Calculated properties

When hexagonal NbTaC₂ (No. 187) is calculated with DFT-PBEsol, the cell length a is 3.026 Å, the lattice constant c is 5.712 Å, the calculated density is 10.92 g/cm³, the nearest-neighbor distance averaged over all atoms is 2.254 Å, the shortest C–neighbor distance in the first coordination shell is 2.252 Å and the maximum first-shell C–neighbour separation r_max is 2.261 Å.
We ran DFT-PBE on TaW4GeSi9 (I4mm) (-0.5% biaxial strain in the (001) plane) and found that its average DOS within approximately ±0.4 eV of the Fermi level is 0.198 states/eV per atom, its energy relative to the unstrained structure is 1.037 meV/atom and its mean in-plane stress σ∥ (positive = tensile) is -2.357 GPa.
When rhombohedral Sb (R-3m) is calculated with PET-OMAD-S (machine-learned potential), the elastic tensor component C44 is 31.48 GPa. Experiment gives it a C44 of 39.5 GPa (single crystal, 298 K).
When trigonal Cu₂AuI₃ (No. 156) (-1.2% uniaxial strain along [11-20]) is calculated with PBE+D3(BJ) (remark: doubtful: the differences between the cells may be largely numerical noise or rounding), the conduction-band effective mass is 0.11 m_e.
We ran rev-vdW-DF2 on hexagonal tin(II) sulfide (No. 194) and found that its volume per atom is 24.9 Å^3/atom. As measured, SnS (Pnma) has a volume of 24.19 Å³/atom (diffraction).
We ran revTPSS on orthorhombic BiAuCl₄ (No. 65) (remark: doubtful) and found that its hole effective mass (harmonic mean over directions) is 1.314 m_e.
We ran PET-OMAD-S (machine-learned potential) on Al2PAs (R3m) and found that its volume per atom is 21.6 Å^3/atom.
When B2 AuMn (No. 221) is calculated with SevenNet-l3i5 (machine-learned potential), the volume per atom is 16.8 Å^3/atom.
When monoclinic AlInYN₃ (No. 12) is calculated with DFT-PBEsol, the frequency of the lowest Γ-point optical mode (negative values denote imaginary frequencies) is 107.0 cm-1, the direction-averaged optical dielectric constant is 8.306 and the n∞ (orientational average) is 2.882.
When rutile titania is calculated with RPBE, the volume per atom is 10.9 Å^3/atom. Measurements on it find a volume of 10.41 Å³/atom (diffraction).
When hexagonal Ga₂TeSe (No. 186) is calculated with HSE06@PBE, the theoretical minimum direct band gap is 1.063 eV. In the lab, GaTe0.5Se0.5 (alloy, monoclinic, C2/m) shows a band gap of 1.8 eV (nanostructure, photoluminescence).
When hexagonal AgMo₂KC₂ (No. 187) is calculated with RPBE, the average DOS within approximately ±0.2 eV of the Fermi level is 0.655 states/eV per atom.
When tetragonal GeSc₂Se₂Te₂ (No. 119) is calculated with DFT (LDA), the calculated density is 5.607 g/cm³, the nearest-neighbor distance averaged over all atoms is 2.726 Å, the cell length a is 5.643 Å, the lattice constant c is 10.71 Å and the average Sc-site bond length (6 nearest neighbors) is 2.793 Å.
We ran MACE-MPA-0 (machine-learned potential) on trigonal GeSiC₂ (No. 156) and found that its ΔHf is 0.08 eV per atom.
When tetragonal SnGe₃ (No. 115) is calculated with revPBE, the volume per atom is 27.5 Å^3/atom.
When wurtzite InAs (P63mc) is calculated with PET-OMAD-S+D3(BJ) (machine-learned potential), the frequency of the lowest Γ-point optical mode (negative values denote imaginary frequencies) is 36.35 cm-1.
We ran PET-OMAD-S (machine-learned potential) on orthorhombic WTi₃Si₈ (No. 38) (+2% uniaxial strain along [100]) and found that its volume per atom is 13.9 Å^3/atom.
When RhAuSn2 (P-3m1) is calculated with BLYP, the volume per atom is 22.8 Å^3/atom.
When rhombohedral Co₂BaAsPO₈ (No. 146) (-1% biaxial strain in the (0001) plane) is calculated with DFT-PBE, the cell length a is 4.854 Å, the lattice constant c is 24.79 Å, the calculated density is 4.818 g/cm³, the nearest-neighbor distance averaged over all atoms is 1.799 Å, the shortest Co–neighbor distance in the first coordination shell is 2.054 Å and the maximum first-shell Co–neighbour separation r_max is 2.113 Å.
We ran DFT-PBEsol on GaP (R-3m) and found that its theoretical minimum direct band gap is 1.149 eV. In the lab, GaP (F-43m) shows a smallest direct gap of 2.9 eV (0 K).
When rock-salt scandium monosulfide (No. 225) (+4.5% biaxial strain in the (111) plane) is calculated with DFT-PBE, the average DOS within approximately ±0.2 eV of the Fermi level is 0.547 states/eV per atom, the average electron speed at the Fermi level is 6.784 10⁵ m/s, the energy relative to the unstrained structure is 29.40 meV/atom and the mean in-plane stress σ∥ (positive = tensile) is 5.982 GPa.
We ran Stillinger-Weber (force field) on HgZn3S2Se2 (Cm) (-1.5% uniaxial strain along [100]) and found that its energy relative to the unstrained structure is 1.344 meV/atom and its uniaxial normal stress (compression negative) is -1.272 GPa.
We ran DFT (LDA) on TaWMoP3 (P3m1) and found that its theoretical band gap is 0.00 eV.
When Ga2CS (P3m1) (+1.2% biaxial strain in the (10-10) plane) is calculated with DFT-PBEsol, the lattice constant c is 6.208 Å, the calculated density is 4.602 g/cm³ and the out-of-plane strain ε⊥ for the (101̄0) orientation is -0.564 %.
We ran DFT-PBEsol on tetragonal yttrium niobate (No. 115) (at 20 GPa) and found that its volume per atom is 10.2 Å^3/atom. As measured, YNbO4 (C2/c) at ambient pressure has a volume of 12.36 Å³/atom (diffraction).
We ran rev-vdW-DF2 on rhombohedral SnPbCSe (No. 160) (on the lattice of PbSnCS) (remark: doubtful) and found that its average DOS within approximately ±0.2 eV of the Fermi level is 0.300 states/eV per atom.
When monoclinic Ni₃RuGe₃Si (No. 6) is calculated with DFT-PBE, the ΔHf is -0.36 eV per atom.
When trigonal NbHf₂O₆ (No. 164) (+0.75% uniaxial strain along [1-100]) is calculated with RPBE, the average DOS within approximately ±0.2 eV of the Fermi level is 0.689 states/eV per atom.
When tetragonal MnLaPO (No. 129) (at 4 GPa) is calculated with optB88-vdW+U, the max. atomic spin moment ms is 4.116 μ_B. When MnLaPO (ZrCuSiAs type tetragonal, P4/nmm) at ambient pressure is measured, the ordered moment is 3.28 μB (powder, for Mn, neutron diffraction).
When tetragonal Cu₃Br₂I (No. 139) is calculated with DFT-PBEsol, the volume per atom is 19.6 Å^3/atom.
We ran DFT-r2SCAN on tetragonal ZnCd₂Se₃ (No. 119) and found that its volume per atom is 26.6 Å^3/atom.
When B3 aluminum antimonide is calculated with r2SCAN+SOC, the hole effective mass (harmonic mean over directions) is 0.179 m_e. Experiment gives it a hole mass of 0.4 m_e (mean value).